{"formula": "ordered GaP₀.₅As₀.₂₅Sb₀.₂₅", "sg": "No. 82", "case": "ε_biax = +0.8% in the (110) plane", "xc": "HSE06@PBE", "calculated band gap Eg [eV]": 1.35}
{"formula": "ZrNCl", "sg": "R-3m", "case": "-4.5% biaxial strain in the (0001) plane, other dimensions held", "xc": "r2SCAN meta-GGA", "calculated band gap Eg [eV]": 2.07, "measured": "unstrained ZrNCl (R-3m): band gap 2.5 eV"}
{"formula": "TiMoN", "sg": "No. 109", "case": "ε_biax = +0.8% in the (001) plane", "xc": "DFT (PBE)", "calculated band gap Eg [eV]": 0.00}
{"formula": "CdSnO₂", "sg": "No. 99", "xc": "HSE06@PBE", "calculated band gap Eg [eV]": 1.12}